Calculated properties

monoclinic Al₂CuAg (space group Cm) by WC → mean density of states in a window of roughly ±0.2 eV centred on EF 0.335 states/eV per atom, mean Fermi velocity ⟨vF⟩ 9.348 10⁵ m/s
TiN, +3% (110) biaxial strain by PBEsol (remark: without LO-TO splitting) → top zone-centre optical mode 516 1/cm
rhombohedral SnCd₂GeO₆ (space group R3) by PBEsol+D3 → calculated electronic band gap 1.33 eV
trigonal MgGeN₂ (space group P3m1) by HSE06 → calculated electronic band gap 1.44 eV; vs measured: MgGeN2 (Pna21): band gap = 4.28 eV (film, optical transmittance)
Hf4NbN5 (space group I4/mmm) by PET-MAD-S 1.6 (machine-learned potential) → bulk modulus B 232 GPa
orthorhombic CuBiSrS₃ (space group Cmcm) by PBE → cell volume per atom 23.1 Å^3/atom
cubic perovskite ZrSrO₃, under 5 GPa by PBEsol → calculated electronic band gap 3.34 eV
cubic SnAsF (space group F4̄3m), under 1.5 GPa by PBE → unit-cell parameter a 6.187 Å, ρ 5.962 g/cm³, mean nearest-neighbor separation 2.679 Å, shortest As–X distance (X in the first shell) 2.679 Å, distance from arsenic to the furthest atom in its first coordination sphere 2.679 Å, volume change -2.017 %